[r²SCAN] B33 HfNi: ρ = 12.32 g/cm^3, cohesive energy E_c = 6.01 eV atom⁻¹, electronic DOS g(E_F) = 0.561 per eV per atom
[r²SCAN] NaCuTa2N4 (space group P-3m1): average volume per atom = 12.1 Å3/atom
[Boltzmann equation in PET-MAD, on a structure that the potential relaxed and DFT didn't] Ca2HgF6 (space group P-3m1), temperature: 300: κ_C/(κ_P + κ_C) at room temperature (phonon BTE, ML potential) = 26 %, 4-phonon scattering normalised by total scattering for heat-transporting modes at room temperature (phonon Boltzmann equation, MLFF) = 9 %, phonon MFP at 50% of cumulative κ_L at room temperature from the Boltzmann transport equation with an MLIP = 4.3 nm
[r2SCAN, from the optical spectrum] LiCa (space group Pm-3m), wavelength: 633, thickness: 10: intraband plasma energy ħω_p = 5.72 eV
[HSE06] Cs2InSbCl6 (space group Fm-3m): average volume per atom = 36.2 Å3/atom
[r²SCAN] Pt3Al (space group I4/mcm): calculated VBM–CBM gap = 0.00 eV
[the Bethe-Salpeter equation (on r2SCAN's bands, from HSE06's gap)] KCl3·2H2O (space group P-1), gap: HSE06: energy of the lowest optically active exciton (with E_g from HSE06) = 2.21 eV
[r2SCAN+rVV10] Mg3Sb2 (space group P-3m1): static dielectric constant κ = 25.2
[r²SCAN] half-Heusler LuAuSn: average volume per atom = 24.1 Å3/atom; vs experiment: volume 23.58 Å³/atom (diffraction)
[r²SCAN] Na2Ba4O3 (space group C222): ΔH_f = -1.77 eV atom⁻¹
[r²SCAN] HfZrN (space group Cmmm): ΔH_f = -1.37 eV atom⁻¹
[r²SCAN] CsSnF3 (space group R3c): magnetic moment per atom = 0.00 μB/atom
[r²SCAN] Li4Sr3Si2N6 (space group C2/m): ρ = 3.91 g/cm^3, energy relative to competing phases = -17 meV/atom, cohesive energy E_c = 4.39 eV atom⁻¹
[PBEsol] BaCu2As2 (space group P-3m1): ρ = 6.44 g/cm^3, electronic DOS g(E_F) = 0.77 per eV per atom
[r2SCAN+rVV10] LiSrCuI4 (space group Pnma): average volume per atom = 36.5 Å3/atom
[HSE06] CaThAs2 (space group R-3m): calculated direct gap E_g^dir = 1.25 eV
[r2SCAN, from the optical spectrum] MgSb (space group P63/mmc): intraband plasma energy ħω_p = 5.94 eV
[r²SCAN] Ba6P2NCl3 (space group C2/m): ρ = 4.22 g/cm^3, energy relative to competing phases = 35 meV/atom, cohesive energy E_c = 4.12 eV atom⁻¹
[r2SCAN+rVV10, for the best-conducting or the mean polarisation] ordered YHg0.5Zn1.5 (space group P6/mmm), wavelength: 633, thickness: 10: first plasmon energy E_p (best-conducting or mean polarisation) = 13.60 eV
[spin-polarised G0W0 from r2SCAN (with PBE+U's spin-orbit coupling added)] NaMnSb (space group P4/nmm), start: r²SCAN: G0W0 quasiparticle band gap including spin-orbit coupling (r2SCAN starting point) = 1.17 eV, exchange splitting of the conduction band edge from G0W0 on top of r2SCAN including spin-orbit coupling = 0.00 eV, energy of the lowest unoccupied d level above the conduction band minimum (G0W0 on r2SCAN, with SOC) = 0.00 eV
[r2SCAN+rVV10] Li2HgSnTe4 (space group I-42m): magnetic moment per atom = 0.00 μB/atom
[PBEsol] MgIrAl2 (space group Cmcm): ΔH_f = -0.55 eV atom⁻¹
[r2SCAN+rVV10] Li3NbOCl5 (space group Cmmm): ΔH_f = -2.09 eV atom⁻¹
[HSE06] NaBi(CO3)2 (space group Pmc21): calculated VBM–CBM gap = 5.53 eV